Computed values

r2SCAN+rVV10 gives tellurium disulfide (C2, monoclinic) (at 1 GPa) a lattice constant a of 7.617 Å, a lattice constant b of 4.068 Å, a lattice constant c of 4.931 Å, a density of 4.167 g/cm³, a mean distance to the nearest neighbour of 2.210 Å and a shortest distance from S to its first shell of neighbours of 2.075 Å.
HSE06 predicts that HfZrIr2As2 (P-4m2, tetragonal) has a lattice constant a of 4.307 Å, a lattice constant c of 6.090 Å, a density of 11.82 g/cm³ and a mean distance to the nearest neighbour of 2.636 Å.
r²SCAN predicts that NaPtPS4 (I4/mcm, tetragonal) (at 1.5 GPa) has a lattice constant a of 7.097 Å, a lattice constant c of 12.39 Å, a density of 4.015 g/cm³, a mean distance to the nearest neighbour of 2.233 Å, a shortest distance from Pt to its first shell of neighbours of 2.323 Å and a longest distance from Pt to its first shell of neighbours of 2.323 Å.
r²SCAN gives NaAg2ScCl6 (R-3, rhombohedral) a lattice constant a of 6.842 Å, a lattice constant c of 17.72 Å, a density of 3.442 g/cm³, a mean distance to the nearest neighbour of 2.551 Å, a shortest distance from Sc to its first shell of neighbours of 2.498 Å and a longest distance from Sc to its first shell of neighbours of 2.498 Å.
r²SCAN gives LaRhSi2 (R-3m, rhombohedral) a lattice constant a of 4.094 Å, a lattice constant c of 16.02 Å, a density of 6.382 g/cm³ and a mean distance to the nearest neighbour of 2.615 Å.
r²SCAN gives Ca2ZnRu2 (C2/m) a lattice constant a of 6.653 Å, a lattice constant b of 9.329 Å, a lattice constant c of 4.519 Å, a density of 5.606 g/cm³, a mean distance to the nearest neighbour of 2.681 Å and a mean distance from Ru to its 10 nearest neighbours of 2.882 Å.
r²SCAN gives Rb2Zn2OSe2 (C2/m, monoclinic) (under uniaxial strain of -2% in the [100] direction) a lattice constant a of 12.10 Å, a lattice constant b of 4.090 Å, a lattice constant c of 7.819 Å, a density of 4.740 g/cm³, a mean distance to the nearest neighbour of 2.366 Å and a shortest distance from O to its first shell of neighbours of 1.877 Å.
r²SCAN predicts that WSi3C4 (Amm2, orthorhombic) has a lattice constant a of 3.070 Å, a lattice constant b of 6.348 Å, a lattice constant c of 9.128 Å, a density of 5.902 g/cm³ and a mean distance to the nearest neighbour of 1.902 Å.
PBEsol predicts that yttrium vanadate (I41/amd, tetragonal) has a lattice constant a of 7.108 Å, a lattice constant c of 6.239 Å, a density of 4.295 g/cm³, a mean distance to the nearest neighbour of 1.804 Å and a mean distance from Y to its 8 nearest neighbours of 2.353 Å. When it is measured, a = 7.144 Å (tetragonal) and the density is 4.22 g/cm³ (298 K).
r²SCAN gives AuInS2 (R-3m, rhombohedral) (under uniaxial strain of +1% in the [0001] direction) a lattice constant a of 3.866 Å, a lattice constant c of 22.12 Å, a density of 6.538 g/cm³, a mean distance to the nearest neighbour of 2.378 Å, a shortest distance from In to its first shell of neighbours of 2.631 Å and a longest distance from In to its first shell of neighbours of 2.631 Å.
PBEsol gives TaPt2 (Cmcm, orthorhombic) (under uniaxial strain of -1.5% in the [100] direction) a lattice constant a of 8.265 Å, a lattice constant b of 4.821 Å, a lattice constant c of 4.745 Å, a density of 20.06 g/cm³, a mean distance to the nearest neighbour of 2.705 Å and a shortest distance from Pt to its first shell of neighbours of 2.703 Å. Experiment gives TaPt2 (Cmcm) a = 8.403, b = 4.785, c = 4.744 Å (diffraction, on the paper's own axes).
r²SCAN predicts that Cs2BaCaZnSe4 (Cm, monoclinic) (biaxially strained by +1% in the (010) plane) has a lattice constant a of 18.00 Å, a lattice constant b of 4.517 Å, a lattice constant c of 8.722 Å, a density of 4.094 g/cm³, a mean distance to the nearest neighbour of 2.916 Å and a shortest distance from Ca to its first shell of neighbours of 2.767 Å.
r²SCAN predicts that CaPtPb2O6 (Cmmm, orthorhombic) (at 2.5 GPa) has a lattice constant a of 7.530 Å, a lattice constant b of 10.64 Å, a lattice constant c of 3.459 Å, a density of 8.939 g/cm³, a mean distance to the nearest neighbour of 2.092 Å and a shortest distance from Pb to its first shell of neighbours of 2.157 Å.
HSE06 gives AlB2N3 (P-4m2, tetragonal) (at 1.5 GPa) a lattice constant a of 2.695 Å, a lattice constant c of 11.82 Å, a density of 3.505 g/cm³, a mean distance to the nearest neighbour of 1.654 Å, a shortest distance from N to its first shell of neighbours of 1.602 Å and a longest distance from N to its first shell of neighbours of 1.806 Å.
r²SCAN predicts that SrPtO3 (Cmcm, orthorhombic) has a lattice constant a of 3.215 Å, a lattice constant b of 10.29 Å, a lattice constant c of 7.584 Å, a density of 8.756 g/cm³ and a mean distance to the nearest neighbour of 2.130 Å.
r²SCAN gives SrMg2Ag3 (P6/mmm, hexagonal) a lattice constant a of 5.944 Å, a lattice constant c of 4.466 Å, a density of 5.588 g/cm³ and a mean distance to the nearest neighbour of 2.919 Å.